Calculated properties

Compound	Symmetry	Case	measured	Functional	Remark	Result
Ag₃Sb	Pm3̄m	at a pressure of 10 GPa	Ag3Sb (Pmm2) at ambient pressure: volume = 18.69 Å³/atom (diffraction)	PET-OMat-S (machine-learned potential)	-	V/N 18 Å³ per atom
In₂GaSb₂P	Cm	-	-	TPSS	doubtful: it includes the strain energy of another functional's geometry	ΔHf -0.1 eV/atom
LiScO₂ (lithium scandate)	I4₁/amd	-	a = 4.179, c = 9.361 Å (powder, synchrotron X-ray diffraction)	DFT (PBEsol)	-	theoretical density 3.468 g cm⁻³; ⟨dNN⟩ 2.096 Å; cell parameter a 4.176 Å; length of lattice vector c 9.214 Å; average nearest-neighbor distance at the 6-coordinate Sc site 2.103 Å
PrMn₉Bi₅	P6₃/mmc	-	-	DFT (PBE)	-	V/N 22 Å³ per atom
Mg₃Pb₅S₇Se	R3m	-	-	DFT (r2SCAN)	doubtful: the gap is so narrow that the bands may be inverted	harmonic average of the effective mass of holes over crystal directions 0.231 m0
PbSe (lead selenide)	-	2D sheet	-	BLYP	-	calculated minimum direct energy gap 1.398 eV
CoAuGa₃	P3m1	fixed CoAuAl₃ cell	-	DFT (LDA)	-	⟨dNN⟩ 2.433 Å; average distance from the Ga site to the atoms in its nearest-neighbour shell 2.625 Å
ordered CdSe₀.₈Te₀.₂	I4̄m2	-	-	PET-OMat-S (machine-learned potential)	-	lowest optical phonon frequency at Γ (imaginary shown as negative) 30.85 cm^-1